Computed values

Crystal & Space group & System & lab value & Functional & Remark & Result \\
\hline
Mg4ZnO5 & R-3m & Ag substituting for Mg (site 2 of 2), 1 in 16 & - & DFT-PBEsol & - & calculated widest gap near the Fermi level 1.932 eV; calculated gap between filled and empty levels 0.000 eV \\
gallium telluride & No. 160 & nanosheet, 4L & - & PBE+D3(BJ) & - & mean distance to the nearest neighbour 2.562 Å; height between the outermost atoms 29.90 Å; mean spacing of the layers 8.298 Å \\
LaFe2AsN & No. 63 & (100) surface, film 7.7 angstroms in thickness & - & BLYP & doubtful & calculated band gap 0.00 eV \\
zirconia & - & slab cut parallel to the (100) plane, thickness: approx. 10 Å & - & DFT-r2SCAN & - & calculated band gap 4.01 eV \\
ZrSn3S8 & No. 12 & Sb-for-S substitution (site 3 of 4), doped with 12.5% antimony & - & r2SCAN+rVV10 & doubtful & net spin moment of the cell 0.285 μB; largest spin moment on one atom 0.047 μB \\
MnCoNi2 & No. 216 & (110) surface, film 4.0 angstroms in thickness & - & DFT-PBEsol & doubtful & density of states within about 0.2 eV of the Fermi level 1.170 states/eV per atom \\
rock-salt tantalum carbide & No. 225 & (110) surface, film 11.0 angstroms in thickness & - & DFT-PBEsol & - & density of states within about 0.2 eV of the Fermi level 0.368 states/eV per atom \\
PdPtSn8 & No. 21 & - & - & DFT-r2SCAN & doubtful: it includes the strain energy of another functional's geometry & energy of formation -0.18 eV/atom \\
SnGe & R-3m & (0001) surface, 14.4 Å film, hydrogen-capped & - & DFT-PBEsol & doubtful: it includes the strain energy of another functional's geometry & surface energy relative to the bulk and H2 molecules 0.409 J/m² \\
Na2LiN3O6 & No. 44 & (010) surface, film 15.4 angstroms in thickness & - & DFT-PBEsol & - & mean distance to the nearest neighbour 1.529 Å; distance between the film's outermost nuclei 13.72 Å; shortest distance between two atoms 1.261 Å \\
Ni2GeSi & Pmn21 & (100) surface, 6.8 Å film & - & DFT-PBE & - & density of states within about 0.2 eV of the Fermi level 0.459 states/eV per atom \\
orthorhombic germanium monosulfide & No. 62 & nanosheet, layer number N = 1 & GeS (orthorhombic (GeS-type, Pnma)): ionisation energy = 5.7 eV (photoemission) & HSE06@PBE & - & ionization energy 5.32 eV \\
CoPt2NiSi4 & No. 6 & Fe-for-Ni substitution, site fraction 1/4 & - & DFT-r2SCAN & - & substitution energy 0.46 eV \\
Y2ScInN4 & R3m & C substituting for N (next to 3 In and 3 Y), 6.25% C & - & DFT-PBEsol & - & calculated widest gap near the Fermi level 0.627 eV; calculated gap between filled and empty levels 0.000 eV \\
TiPN3 & No. 38 & neutral H at an interstitial site, 30-atom simulation cell & - & TPSS & - & calculated widest gap near the Fermi level 0.856 eV; calculated gap between filled and empty levels 0.000 eV \\
DyLaRu6B3C & No. 187 & - & - & DFT-PBE & - & density 9.920 g/cm³; mean distance to the nearest neighbour 2.314 Å; lattice constant a 5.558 Å; lattice constant c 5.958 Å; mean distance from B to its 6 nearest neighbours 2.194 Å; mean distance from C to its 6 nearest neighbours 2.175 Å \\